ZrTa2Mo2C5 in C2/m | PET-OMat-S (machine-learned potential) (remark: without LO-TO splitting) | highest-frequency Γ mode without LO–TO splitting 709 cm-1
magnesium silver hafnium selenide (MgAg<sub>2</sub>HfSe<sub>4</sub>) in I-4 | HSE12s (remark: without LO-TO splitting) | highest-frequency Γ mode without LO–TO splitting 268 cm-1
Cd<sub>6</sub>Be<sub>2</sub>Se<sub>5</sub>Te<sub>3</sub> in P3m1 | PET-OMAD-S (machine-learned potential) (remark: without LO-TO splitting) | highest-frequency Γ mode without LO–TO splitting 517 cm-1
AlGa<sub>3</sub>Si<sub>4</sub>O<sub>14</sub> in P1 | SevenNet-0 (machine-learned potential) (remark: without LO-TO splitting) | highest-frequency Γ mode without LO–TO splitting 1053 cm-1
intermetallic Ca<sub>3</sub>Ga in P4/mmm | PBEsol (remark: without LO-TO splitting) | highest-frequency Γ mode without LO–TO splitting 165 cm-1
Ba<sub>2</sub>AlSbO<sub>6</sub> in Fm-3m | MACE-MPA-0 (machine-learned potential) (remark: without LO-TO splitting) | highest-frequency Γ mode without LO–TO splitting 662 cm-1
uranium rhenium boride (UReB<sub>3</sub>) in P6<sub>3</sub>/mmc, +0.8% uniaxial strain along [11-20] | r2SCAN (remark: without LO-TO splitting) | highest-frequency Γ mode without LO–TO splitting 950 cm-1
CsInCdCl6 in P312 | PET-OMAD-S (machine-learned potential) (remark: without LO-TO splitting) | highest-frequency Γ mode without LO–TO splitting 260 cm-1
intermetallic TiCo<sub>3</sub>Al<sub>2</sub> in P4/mmm | MACE-MPA-0 (machine-learned potential) (remark: without LO-TO splitting) | highest-frequency Γ mode without LO–TO splitting 365 cm-1
intermetallic CaNi<sub>2</sub>Ga in P6<sub>3</sub>/mmc | HSE06 (remark: without LO-TO splitting) | highest-frequency Γ mode without LO–TO splitting 263 cm-1
Cu4Hf2Te5S in Cm | MACE-MPA-0 (machine-learned potential) (remark: without LO-TO splitting) | highest-frequency Γ mode without LO–TO splitting 266 cm-1
lanthanum gold gallium oxide (LaAu<sub>2</sub>GaO<sub>4</sub>) in C2/m | SevenNet-l3i5 (machine-learned potential) (remark: without LO-TO splitting) | highest-frequency Γ mode without LO–TO splitting 627 cm-1
cesium iron oxide (Cs<sub>3</sub>FeO<sub>4</sub>) in I4/mmm | MACE-MPA-0 (machine-learned potential) (remark: without LO-TO splitting) | highest-frequency Γ mode without LO–TO splitting 555 cm-1
C4H16Cl4FeN2 in P21/c, at 2 GPa | SevenNet-l3i5+D3(BJ) (machine-learned potential) (remark: without LO-TO splitting) | highest-frequency Γ mode without LO–TO splitting 3212 cm-1
intermetallic UTi<sub>2</sub> in Fd-3m | SevenNet-0 (machine-learned potential) (remark: without LO-TO splitting) | highest-frequency Γ mode without LO–TO splitting 212 cm-1
Zr<sub>2</sub>V<sub>2</sub>C<sub>3</sub>N in R-3m | SevenNet-l3i5 (machine-learned potential) (remark: without LO-TO splitting) | highest-frequency Γ mode without LO–TO splitting 663 cm-1
intermetallic Ag<sub>4</sub>CuAl<sub>3</sub> in P2/m | SevenNet-0 (machine-learned potential) (remark: without LO-TO splitting) | highest-frequency Γ mode without LO–TO splitting 260 cm-1
BaLaMnRuO<sub>6</sub> in I-4 | MACE-MPA-0 (machine-learned potential) (remark: without LO-TO splitting) | highest-frequency Γ mode without LO–TO splitting 604 cm-1
Ba2LaSbO6 in R-3, -1.5% biaxial strain in the (0001) plane | PBEsol (remark: without LO-TO splitting) | highest-frequency Γ mode without LO–TO splitting 726 cm-1
ordered GaTe<sub>0.5</sub>Se<sub>0.5</sub> in P3m1 | SevenNet-0+D3(BJ) (machine-learned potential) (remark: without LO-TO splitting) | highest-frequency Γ mode without LO–TO splitting 273 cm-1
Na<sub>2</sub>FeC<sub>5</sub>N<sub>6</sub>H<sub>4</sub>O<sub>3</sub> in Pnnm, -2% biaxial strain in the (001) plane | r2SCAN (remark: without LO-TO splitting) | highest-frequency Γ mode without LO–TO splitting 3793 cm-1 [experimental value: unstrained Na2FeC5N6H4O3 (Pnnm): highest zone-centre phonon 3630 cm⁻¹ (FTIR)]
intermetallic HfPt<sub>7</sub> in I4/mmm | MACE-MPA-0 (machine-learned potential) (remark: without LO-TO splitting) | highest-frequency Γ mode without LO–TO splitting 164 cm-1
titanium indium nitride (Ti<sub>6</sub>In<sub>2</sub>N) in P-3m1 | PBEsol (remark: without LO-TO splitting) | highest-frequency Γ mode without LO–TO splitting 575 cm-1
AlTaNi2 in P4/mmm | HSEsol (remark: without LO-TO splitting) | highest-frequency Γ mode without LO–TO splitting 324 cm-1
C10H18Br2N4S2Sn in P-1 | r2SCAN+D3(BJ) (remark: doubtful: the cells may differ in a second way, such as a distortion that only some of them made, so their differences needn't come from the stated change; without LO-TO splitting) | highest-frequency Γ mode without LO–TO splitting 3448 cm-1
CaGeSe<sub>2</sub> in Fd-3m | vdW-DF3-opt2 (remark: without LO-TO splitting) | highest-frequency Γ mode without LO–TO splitting 231 cm-1
rubidium lithium manganese hydride (Rb<sub>2</sub>LiMnH<sub>6</sub>) in P-3m1 | LDA (remark: without LO-TO splitting) | highest-frequency Γ mode without LO–TO splitting 1629 cm-1
La2CoIn8 in P4/mmm | HSE06 (remark: without LO-TO splitting) | highest-frequency Γ mode without LO–TO splitting 175 cm-1
intermetallic WAu in Pm-3m | EAM (force field) (remark: without LO-TO splitting) | highest-frequency Γ mode without LO–TO splitting 140 cm-1
Hf<sub>2</sub>Cu<sub>2</sub>AlSiAs<sub>2</sub> in P-4m2 | PET-OMat-S (machine-learned potential) (remark: without LO-TO splitting) | highest-frequency Γ mode without LO–TO splitting 297 cm-1
Pb3Te2Br2 in C2/m | MACE-MPA-0 (machine-learned potential) (remark: without LO-TO splitting) | highest-frequency Γ mode without LO–TO splitting 112 cm-1
Ni<sub>2</sub>SbPO<sub>8</sub> in Imm2 | SevenNet-0 (machine-learned potential) (remark: without LO-TO splitting) | highest-frequency Γ mode without LO–TO splitting 812 cm-1